First-principles data

[DFT (PBE)] HfVN2 (space group P4/mmm), spins ferromagnetic (remark: doubtful): largest on-site spin moment = 1.026 μB
[DFT-LDA] FeInO3 (space group R3c, no. 161), spins alternating (0001) planes (remark: doubtful): largest on-site spin moment = 3.364 μB, total energy with respect to the ferromagnetically initialised solution = 31.64 meV per Fe atom
[DFT (PBE)] PbMnS3 (space group P63mc): largest on-site spin moment = 2.748 μB
[HSE03] Bi2FeO6Ru (space group C2/m, no. 12), at 1.5 GPa: largest on-site spin moment = 4.181 μB
[DFT (PBEsol)] KFeSe2 (space group C2/c), -1.5% biaxial strain in the (001) plane: largest on-site spin moment = 2.675 μB, E(ε) − E(0) = 1.681 meV atom⁻¹, mean in-plane stress σ_∥ (positive = tensile) = -0.647 GPa; vs observed: unstrained KFeSe2 (C2/c): ordered moment = 3 μB (for Fe, moment perpendicular to chain)
[PBE+U] MnO2Rb2 (space group Pbcn, no. 60): largest on-site spin moment = 4.480 μB
[PBE+U] Mn2SeSO8 (space group Amm2), +2% biaxial strain in the (001) plane: largest on-site spin moment = 4.691 μB
[PBE+U] K2O7S2V (space group P21212, no. 18): largest on-site spin moment = 2.710 μB
[WC] FeO2Sr (space group P4/mmm, no. 123), spins alternating (110) planes: largest on-site spin moment = 3.233 μB, total energy with respect to the ferromagnetically initialised solution = 118.2 meV per Fe atom; vs observed: FeO2Sr (P4/mmm): ordered moment = 3.6 μB (for Fe, at 10 K, by neutron diffraction, on a powder)
[revPBE] Cs2MnS2 (space group Ibam, no. 72): largest on-site spin moment = 4.411 μB
[DFT (r2SCAN)] Li2NiF4 (lithium tetrafluoronickelate(II)) (space group Imma, no. 74): largest on-site spin moment = 1.750 μB
[DFT-LDA] corundum V2O3 (space group R-3c): largest on-site spin moment = 1.015 μB; vs observed: ordered moment = 1.2 μB (for V)
[hybrid DFT (HSE06)] Co3O4 (cobalt(II,III) oxide) (space group Fd-3m, no. 227): largest on-site spin moment = 2.652 μB; vs observed: ordered moment = 3.02 μB (normal spinel, for Co)
[PBE+U] Cu3Eu4Ga8In8 (space group P4/mmm, no. 123): largest on-site spin moment = 6.710 μB
[DFT (PBE)] LiCuVO4 (lithium copper vanadate) (space group Imma, no. 74), -4.5% biaxial strain in the (010) plane: largest on-site spin moment = 0.591 μB; vs observed: unstrained LiCuVO4 (orthorhombically distorted inverse spinel, Imma): ordered moment = 0.31 μB (single crystal, for Cu, elastic neutron diffraction)
[DFT-LDA] RbVF3 (space group P63/mmc): largest on-site spin moment = 2.154 μB